Ga4SiO8 (space group C2/m), +4.5% biaxial strain in the (001) plane, other dimensions held; r²SCAN (remark: without LO-TO splitting); ω$_{max}$(Γ): 809 1/cm
BaAsO$_{3}$ (space group Fm$\bar{3}$m, no. 225); PBEsol (remark: without LO-TO splitting); ω$_{max}$(Γ): 555 1/cm
MgZrFe4 (space group F-43m); HSE06 (remark: without LO-TO splitting); ω$_{max}$(Γ): 323 1/cm
RhPdCuAl (space group F$\bar{4}$3m, no. 216), under 12 GPa pressure; PET-MAD-S 1.6 (machine-learned potential) (remark: without LO-TO splitting); ω$_{max}$(Γ): 319 1/cm
tiemannite (HgSe); BEEF-vdW (remark: without LO-TO splitting); ω$_{max}$(Γ): 105 1/cm [measured: highest zone-centre phonon = 132 cm⁻¹ (far-infrared reflectivity)]
AgHS (space group Aem2, no. 39), -0.75% isotropic strain within the (100) plane; r2SCAN+D3(BJ) (remark: doubtful: it relaxed to a cell whose proportions differ from the given one's by over 8%; without LO-TO splitting); ω$_{max}$(Γ): 2428 1/cm
Zr$_{2}$SnPtS$_{8}$ (space group P3m1, no. 156), lattice fixed to that of Zr$_{2}$SnPtSe$_{8}$; rVV10 (remark: without LO-TO splitting); ω$_{max}$(Γ): 307 1/cm
Sr$_{2}$ScO$_{3}$Cl (space group P4/nmm, no. 129), +3% uniaxial deformation along [110]; PBEsol (remark: without LO-TO splitting); ω$_{max}$(Γ): 656 1/cm
PtS (space group P4$_{2}$/m, no. 84), -4.5% uniaxial deformation along [110]; PBEsol (remark: without LO-TO splitting); ω$_{max}$(Γ): 448 1/cm
SrCuO$_{6}$I (space group P312, no. 149), +0.75% uniaxial deformation along [1$\bar{1}$00]; HSE06 (remark: without LO-TO splitting); ω$_{max}$(Γ): 733 1/cm
TaNbSi (space group Fmmm, no. 69); SevenNet-l3i5 (machine-learned potential) (remark: without LO-TO splitting); ω$_{max}$(Γ): 367 1/cm
ordered Ge$_{0.125}$Si$_{0.875}$ (space group Cm, no. 8); LC-ωPBE (remark: without LO-TO splitting); ω$_{max}$(Γ): 561 1/cm
ZrAgIn (space group P6$_{3}$/mmc, no. 194); HSE06 (remark: without LO-TO splitting); ω$_{max}$(Γ): 202 1/cm
Nb$_{2}$V$_{3}$Al (space group R$\bar{3}$m, no. 166), +2.4% equibiaxial strain in (11$\bar{2}$0), other strain components zero; PET-OMAD-S (machine-learned potential) (remark: without LO-TO splitting); ω$_{max}$(Γ): 400 1/cm
HfPt$_{2}$Au (space group I4/mmm, no. 139); r²SCAN (remark: without LO-TO splitting); ω$_{max}$(Γ): 147 1/cm
Al$_{6}$P$_{2}$AsSb$_{3}$ (space group P3m1, no. 156), -3% isotropic strain within the (11$\bar{2}$0) plane; r²SCAN (remark: without LO-TO splitting); ω$_{max}$(Γ): 461 1/cm
ordered FrCs$_{3}$Te$_{1.5}$Se$_{0.5}$ (space group Fmm2, no. 42); PET-MAD-S 1.6 (machine-learned potential) (remark: without LO-TO splitting); ω$_{max}$(Γ): 110 1/cm
Ga$_{2}$PN (space group P4/mmm, no. 123), +2.4% equibiaxial strain in (001), other strain components zero; r²SCAN (remark: without LO-TO splitting); ω$_{max}$(Γ): 397 1/cm
InGaAl2N3As (space group Cm); r²SCAN (remark: without LO-TO splitting); ω$_{max}$(Γ): 636 1/cm
YSc$_{2}$In$_{2}$N$_{5}$ (space group Cm, no. 8), +4.5% equibiaxial strain in (001), other strain components zero; r²SCAN (remark: without LO-TO splitting); ω$_{max}$(Γ): 564 1/cm
LaInSeS (space group Pm, no. 6); MACE-MPA-0 (machine-learned potential) (remark: without LO-TO splitting); ω$_{max}$(Γ): 177 1/cm
WAgPtNi (space group I-4m2); PET-OMat-S (machine-learned potential) (remark: without LO-TO splitting); ω$_{max}$(Γ): 210 1/cm
Au$_{3}$Ag$_{2}$Sn (space group R32, no. 155); HSE06 (remark: without LO-TO splitting); ω$_{max}$(Γ): 141 1/cm
TiSi$_{3}$Ge$_{4}$ (space group Pm, no. 6); r²SCAN (remark: without LO-TO splitting); ω$_{max}$(Γ): 415 1/cm